crystal & symmetry & case & experiment & theory & remark & result \\
\hline
Fe8 Mo1 W3 & P3m1 & - & - & EAM (force field) & - & volume 12.9 Å³ per atom \\
LuSi2NbO8 & I-4m2 & +1.5% biaxial strain in the (001) plane & - & DFT (PBEsol) & - & volume 11.0 Å³ per atom \\
Cu2S & Pn-3m & +3% biaxial strain in the (001) plane & Cu2S (γ (chalcocite), P21/c): smallest direct gap = 1.83 eV (film, 300 K, transmission and reflection) & r2SCAN+D4 & - & theoretical smallest direct gap 1.236 eV \\
trigonal lithium niobate & - & uniaxial strain ∥ [1$\bar{1}$00]: -3% & - & DFT (PBEsol) & - & hole mass (harmonic mean over directions) 1.802 m_e; energy relative to the unstrained cell 5.291 meV/atom; uniaxial stress, positive in tension -5.447 GPa \\
kappa-Co3AlC & Pm-3m & on the lattice of Co3ZnC & - & DFT (PBE) & doubtful & density of states within about 0.2 eV of the Fermi level 0.547 states/eV per atom \\
Pd1 Sn1 & Pnma & - & - & DFT (PBE) & - & density of states within about 0.2 eV of the Fermi level 0.243 states/eV per atom \\
CdI2-type titanium dibromide & P$\bar{3}$m1 & in the TiTe$_{2}$ lattice & - & PBE+D3(BJ) & - & mean distance to the nearest neighbour 2.651 Å; mean distance from the Br site to its 3 nearest neighbours 2.651 Å \\
Ru3 Si2 Y1 & P6/mmm & under biaxial strain of +3% in the (10$\bar{1}$0) plane & - & PET-MAD-S 1.6 (machine-learned potential) & - & volume 16.4 Å³ per atom \\
Mo1 S4 Se4 W3 & Cm & +4.5% shear deformation between [001] and [010] & - & HSE06@PBE & - & theoretical band gap 1.23 eV \\
Cu2 La2 Mg1 & P4/mbm & - & - & DFT (PBE) & - & energy of formation -0.20 eV per atom \\
S6 Sn2 Zr1 & - & two-dimensional structure, in the TiSn$_{2}$S$_{6}$ lattice & - & DFT (LDA) & - & theoretical smallest direct gap 1.223 eV \\
WMoSe2Te2 & Imm2 & +3% uniaxial strain along [001] & - & PBE+D3(BJ) & - & hole mass (harmonic mean over directions) 1.126 m_e; energy relative to the unstrained cell 8.589 meV/atom; uniaxial stress, positive in tension 4.126 GPa \\
Al7 As6 P1 & Imm2 & +1% biaxial strain parallel to (001), zero out-of-plane strain & - & HSE06@PBE & - & theoretical smallest direct gap 2.160 eV \\
Li2 Nb1 O6 Ta1 & C2/c & - & - & DFT (PBE) & doubtful: it includes the strain energy of another functional's geometry & energy of formation -2.62 eV per atom \\
Ge3 Ti5 & P6$_{3}$/mcm & uniaxial strain ∥ [1$\bar{1}$00]: -1% & - & DFT (PBEsol) & - & density of states within about 0.4 eV of the Fermi level 0.734 states/eV per atom; energy relative to the unstrained cell 1.080 meV/atom; uniaxial stress, positive in tension -2.201 GPa \\
Ba3 C1 & P6$_{3}$/mcm & - & - & AM05 & - & energy of formation 0.32 eV per atom \\
Ge1 Pt4 Si1 & P$\bar{6}$m2 & - & - & DFT (PBEsol) & - & volume 14.9 Å³ per atom \\
WZ indium phosphide & - & - & InP (F-43m): density = 4.787 g/cm³ (300 K); InP (P63mc): a = 4.142, c = 6.801 Å (nanostructure, X-ray diffraction) & DFT (PBE) & - & lattice constant a 4.207 Å; lattice constant c 6.901 Å; density 4.578 g/cm³; mean distance to the nearest neighbour 2.578 Å; shortest distance from P to its first shell of neighbours 2.578 Å; longest distance from P to its first shell of neighbours 2.587 Å \\
sodium disilicate & P4/mmm & under biaxial strain of +1% in the (100) plane & unstrained Na2Si2O5 (P21/c): volume = 13.64 Å³/atom (diffraction) & DFT (PBEsol) & - & volume 9.6 Å³ per atom \\
hcp Al & P63/mmc & -0.5% biaxial strain in the (0001) plane & unstrained Al (fcc, Fm-3m): density = 2.7 g/cm³ & DFT (PBEsol) & - & lattice constant a 2.813 Å; lattice constant c 4.754 Å; density 2.750 g/cm³; mean distance to the nearest neighbour 2.813 Å; shortest distance from Al to its first shell of neighbours 2.813 Å; longest distance from Al to its first shell of neighbours 2.879 Å \\
Ba1 Fe2 Hf1 O6 & R3 & - & - & DFT (PBEsol) & - & lattice constant a 5.416 Å; lattice constant c 14.26 Å; density 7.199 g/cm³; mean distance to the nearest neighbour 2.021 Å \\
Pb2ZrTiO6 & Imm2 & +0.75% shear strain between [001] and [010] & - & DFT (r2SCAN) & - & mean distance to the nearest neighbour 2.046 Å; shortest distance from O to its first shell of neighbours 1.882 Å; longest distance from O to its first shell of neighbours 2.137 Å \\
Si4 Ta1 Ti3 & Pmmm & - & - & DFT (PBEsol) & - & energy of formation -0.54 eV per atom \\
Si4CSn3 & Pm & - & - & DFT (LDA) & - & density of states within about 0.2 eV of the Fermi level 0.212 states/eV per atom \\